DFT results

BaGa2As2 [P21/c], at 4.5 GPa / PET-OMAD-S (machine-learned potential) / volume: 23 Å3/atom [lab value: BaGa2As2 (P21/c) at ambient pressure: volume 25.62 Å³/atom (200 K, diffraction)]
ZrGa2 [Fddd] / GGA-PBE / volume: 19 Å3/atom [lab value: ZrGa2 (Cmmm): volume 17.69 Å³/atom (diffraction)]
moschelite (mercurous iodide), P = 2 GPa / r2SCAN+D3(BJ) / volume: 33 Å3/atom [lab value: HgI (I4/mmm) at ambient pressure: volume 34.92 Å³/atom (150 K, diffraction)]
MnAu [Pm-3m] / GGA-PBE (remark: not the ground state) / volume: 17 Å3/atom
InCu7O4 [C2/m], (001) biaxial strain, ε = +2.4% / optB88-vdW / volume: 15 Å3/atom
K4CuCrS4 [I222], (001) biaxial strain, ε = +1% / GGA-PBEsol / volume: 25 Å3/atom
Cr2AlB2 MAB phase / GGA-PBEsol / volume: 9 Å3/atom
cubic perovskite lead metastannate [Pm-3m], P = 2.5 GPa / r²SCAN / volume: 13 Å3/atom [lab value: PbSnO3 (Fd-3m) at ambient pressure: volume 15.39 Å³/atom (diffraction)]
La2FeAlO6 [P4/mmm] / GGA-PBE / volume: 11 Å3/atom
cubic lead zirconate [Pm-3m] / AM05 / volume: 14 Å3/atom [lab value: PbZrO3 (Pbam): volume 14.25 Å³/atom (300 K, diffraction)]
MgCoO2 [Pmn21] / PET-OMat-S (machine-learned potential) / volume: 12 Å3/atom
hexagonal cesium nickel fluoride [P63/mmc] / PBE+U / volume: 18 Å3/atom [lab value: volume 17.60 Å³/atom (diffraction)]
Cd3ZnSe4 [P-43m] / LDA / volume: 26 Å3/atom
HfTaMoC3 [C2] / GGA-PBE / volume: 11 Å3/atom
half-Heusler ZrCoAs / SevenNet-0 (machine-learned potential) / volume: 17 Å3/atom
RuMo4 [I4/mmm], P = 3 GPa / SevenNet-0 (machine-learned potential) (remark: doubtful: it relaxed to a cell whose proportions differ from the given one's by over 8%) / volume: 15 Å3/atom
cubic sodium tungsten bronze Na3W4O12 [Im-3m] / PET-OMAD-S (machine-learned potential) / volume: 12 Å3/atom
WMoO5 [I4mm] / PET-MAD-S 1.6 (machine-learned potential) / volume: 18 Å3/atom
TaWMoC3 [P3m1] / GGA-PBE / volume: 11 Å3/atom
GaAl3As4 [Cm] / GGA-PBEsol / volume: 23 Å3/atom
ZnHfO3 [R3c] / SevenNet-l3i5 (machine-learned potential) / volume: 12 Å3/atom
anatase-type zirconia / GGA-PBEsol / volume: 14 Å3/atom [lab value: ZrO2 (P21/c): volume 11.70 Å³/atom (diffraction)]
Ba4CrRe2O12 [R-3m] / PBE+U / volume: 14 Å3/atom
antiperovskite Cu3PdN / GGA-PBEsol / volume: 11 Å3/atom